Simulation summary

PBEsol predicts that SiZr2TiO8 (space group C2/m) has a density of 4.925 g/cm³, a mean distance to the nearest neighbour of 1.884 Å, a lattice constant a of 9.201 Å, a lattice constant b of 6.100 Å, a lattice constant c of 4.643 Å and a β of the conventional cell of 90.71 °.
PBEsol gives AlInAsSb (space group Pmm2) a volume of 28.4 Å³ per atom.
PBE+D3(BJ) predicts that TaSTe (space group P-6m2) has a density of 8.794 g/cm³, a mean distance to the nearest neighbour of 2.639 Å, a lattice constant a of 3.375 Å, a lattice constant c of 13.04 Å and a mean distance from the Ta site to its 6 nearest neighbours of 2.639 Å.
PBE gives NbLi2AsO6 (space group R3) (remark: doubtful) a hole mass (harmonic mean over directions) of 4.000 m_e.
PBE+D3(BJ) gives Cd4Te3Se (space group P-43m) (biaxially strained by -3% in the (111) plane) (remark: without LO-TO splitting) a top optical phonon of 183 cm⁻¹.
r2SCAN+rVV10 predicts that ReSSe (space group P-3m1) has a volume of 18.9 Å³ per atom.
PET-OMAD-S (machine-learned potential) predicts that GaScYN3 (space group P3m1) has an energy of formation of -1.31 eV per atom.
PBEsol gives Ge3Si13 (space group Cm) (biaxially strained by +0.8% in the (001) plane) a hole mass (harmonic mean over directions) of 0.187 m_e.
PBEsol predicts that Ge2ZrSnO6 (space group R3m) (at 6 GPa) has a lattice constant a of 5.707 Å, a lattice constant c of 14.13 Å, a density of 5.639 g/cm³, a mean distance to the nearest neighbour of 1.990 Å, a shortest distance from Sn to its first shell of neighbours of 1.993 Å and a longest distance from Sn to its first shell of neighbours of 2.116 Å.
LDA+U predicts that BaSrZr2O6 (space group P4/mmm) has a mean electron mass of 0.47 electron masses.
PBE+D3(BJ) predicts that LiSbO2 (space group P3m1) (at a pressure of 4 GPa) (remark: doubtful) has a theoretical smallest direct gap of 1.167 eV.
HSEsol predicts that Sr2CuWO6 (space group Fm-3m) has a largest spin moment on one atom of 0.761 μB. Measurements on Sr2CuWO6 (I4/m) find an ordered moment of 0.57 μB (for Cu, 3 K, high-flux neutron powder diffraction).
rev-vdW-DF2 gives Sb2RuCoO6 (space group P4mm) (at a pressure of 1 GPa) a volume of 12.4 Å³ per atom.
PBE gives ZnCd2SeTe2 (space group Imm2) (+4.5% shear, axes [010] and [001]) a theoretical band gap of 0.52 eV.
MACE-MPA-0 (machine-learned potential) gives NaCl-type TmP (remark: not the ground state) a volume of 21.7 Å³ per atom.
PW91 gives a sheet of Zn2NF (remark: doubtful) a work function of 3.77 eV.
PET-MAD-S 1.6 (machine-learned potential) gives Zr8CN7 (space group C2/m) (remark: without LO-TO splitting) a top optical phonon of 567 cm⁻¹.
PBE predicts that Ge5SiN8 (space group I-4) (+2.25% shear, axes [100] and [001]) has a static permittivity of 11.7.
LDA gives beta-HgS (space group F-43m) (on the lattice of CdS) a shear modulus (Hill average) of 13.60 GPa, a Young's modulus (Hill average) of 38.56 GPa, an elastic constant C11 of 86.88 GPa, an elastic constant C12 of 73.46 GPa, an elastic constant C44 of 21.75 GPa and a Poisson's ratio (Hill average) of 0.417. As measured, unstrained HgS (cubic, F-43m) has a C11 of 81.3 GPa, a C12 of 62.2 GPa and a C44 of 26.4 GPa.
CHGNet 0.3.0 (machine-learned potential) predicts that TiN has a shear modulus (Hill average) of 73.67 GPa, a Young's modulus (Hill average) of 201.4 GPa, an elastic constant C11 of 389.9 GPa, an elastic constant C12 of 182.8 GPa, an elastic constant C44 of 58.51 GPa and a Poisson's ratio (Hill average) of 0.367. As measured, it has a shear modulus of 173 GPa (Brillouin scattering), a Young's modulus of 350 GPa, a C11 of 631 GPa (cubic), a C12 of 165 GPa (cubic), a C44 of 163 GPa (cubic) and a Poisson's ratio of 0.25.
SevenNet-0 (machine-learned potential) gives Zr2HfN3 (space group I4/mmm) (-1.6% [001] uniaxial strain) an energy relative to the unstrained cell of 3.864 meV/atom and a uniaxial stress, positive in tension of -6.539 GPa.
r2SCAN+D3(BJ) gives a sheet of Ge3Si3P4As2 (+1% biaxial strain in its plane) (remark: doubtful) an electron affinity of 3.93 eV.
PBE predicts that Pd has an elastic constant C44 of 64.00 GPa, a Poisson's ratio (Hill average) of 0.382, a longitudinal speed of sound in a polycrystal of 4.437 km/s, a transverse speed of sound in a polycrystal of 1.941 km/s and an elastic Debye temperature of 262.9 K. In the lab, it shows a C44 of 71.37 GPa (single crystal, 293 K, ultrasonic), a Poisson's ratio of 0.39 (fcc, 298 K, annealed), a longitudinal speed of sound of 4540 m/s (fcc, 293 K), a transverse speed of sound of 1900 m/s (fcc) and a Debye temperature of 270 K (resistivity, high-temperature value, from about a third of theta to theta).
PBEsol predicts that TaSn2ScO6 (space group Amm2) has a hole mass (harmonic mean over directions) of 0.546 m_e.